DFT results

KFeSeS in C2, No. 5 by r²SCAN -> magnetic moment per atom 0.00 Bohr magnetons per atom
CaPrCo₂O₆ in R32, No. 155 by derived from VASP (r2SCAN) and from harmonic phonons (PBEsol) -> volumetric heat capacity at 298 K (PBEsol, harmonic approximation) 3.14 MJ/(m³·K)
Sn₂SeCl₂ in P3̄m1, No. 164 by r2SCAN+rVV10 -> formation enthalpy -0.83 eV atom⁻¹
Bi3InS6 in R3m by r2SCAN+rVV10 -> computed energy gap 1.16 eV
cubic CsEuCl₃ by r2SCAN+rVV10 -> computed Eg (direct) 1.01 eV [lab value: CsEuCl3 (P4/mbm): optical gap = 2.91 eV (powder, diffuse reflectance)]
CH₃Cl in Cmc2₁, No. 36 by r2SCAN+rVV10 -> average volume per atom 11.2 A^3/atom
K₂NaZn₃P₃ in P6̄m2, No. 187 by r²SCAN -> density ρ 3.13 g/cc, decomposition energy (negative if stable) 17 meV/atom, cohesive energy per atom 2.49 eV atom⁻¹
Na₂Ca₂Ta₃O₁₀ in I4/mmm, No. 139 by r2SCAN+rVV10 -> ωp,mid/ωp,max (principal values) 1
LiMgPdIn in F4̄3m, No. 216 by r²SCAN -> formation enthalpy -0.44 eV atom⁻¹
Sr₂Cu₂CoO₂Se₂ in I4/mmm, No. 139 by HSE06 -> computed energy gap 2.22 eV
Na2O2 in P63/mmc by r²SCAN -> density ρ 2.65 g/cc, decomposition energy (negative if stable) 15 meV/atom, cohesive energy per atom 3.14 eV atom⁻¹ [lab value: Na2O2 (hexagonal, P-62m): density = 2.6 g/cm³]
InTiNbO6 in P42nm by r2SCAN, of the electrons alone, at long wavelengths -> refraction index 2.407, optical anisotropy Δn 0.084